DFT (PBEsol) gives LaGe [Cmcm] a near-Fermi-level density of states (DOS, window half-width ≈ 0.2 eV) of 0.892 states/eV per atom, a mean Fermi velocity ⟨vF⟩ of 3.027 10⁵ m/s, an isotropic shear modulus μ (Hill approximation) of 39.12 GPa, a modulus of elasticity (Hill average) of 98.58 GPa, a VRH Poisson's ratio of 0.260 and a polycrystalline longitudinal elastic wave velocity vl of 4.224 km/s.
DFT (PBEsol) predicts that Ir3Rh3Pt2Al8 [Fmm2, no. 42] (ordered Fmm2 structure with 57% unlike-atom pairs) has a theoretical band gap Eg of 0.00 eV.
DFT (PBEsol) predicts that NbO2 [I41/amd, no. 141] ((001) in-plane biaxial strain of +1.5%) has a volume of 11.9 Å³/atom. In experiments on unstrained NbO2 (I41/a), the volume is 11.69 Å³/atom (diffraction).
r2SCAN meta-GGA predicts that Mn2In3 [P4/m, no. 83] (remark: not the ground state) has a volume of 20.3 Å³/atom.
HSEsol gives Pb5S2SeTe2 [I4mm] (+1.6% biaxial strain in the (110) plane) a theoretical direct band gap of 0.952 eV.
HSE06+D3(BJ) gives HfTa2S2Se4 [P3m1, no. 156] a near-Fermi-level density of states (DOS, window half-width ≈ 0.2 eV) of 0.386 states/eV per atom.
mTASK gives Mg3ZnSe3Te [Pmm2, no. 25] (lattice fixed to that of Cd3ZnSe3Te) a theoretical band gap Eg of 3.59 eV.
DFT (PBEsol) predicts that Fe3Pt2Pd [Imma, no. 74] (opposite spins on successive (110) layers) has a volume of 13.2 Å³/atom.
DFT-LDA predicts that HfZr2PdNi3Sb4 [Pm, no. 6] (lattice fixed to that of HfZr2PdNi3As4) has a near-Fermi-level density of states (DOS, window half-width ≈ 0.4 eV) of 0.413 states/eV per atom.
GW (G0W0 from PBEsol) gives IrMgIn3 [Pm-3m, no. 221] a theoretical band gap Eg of 0.00 eV.
DFT-LDA gives CsTlSe [P4/nmm, no. 129] (remark: doubtful) a mh* (harmonic average over directions) of 1.061 mₑ.
r2SCAN meta-GGA gives Ni2AuCuSn4 [P-3m1, no. 164] a volume of 18.6 Å³/atom.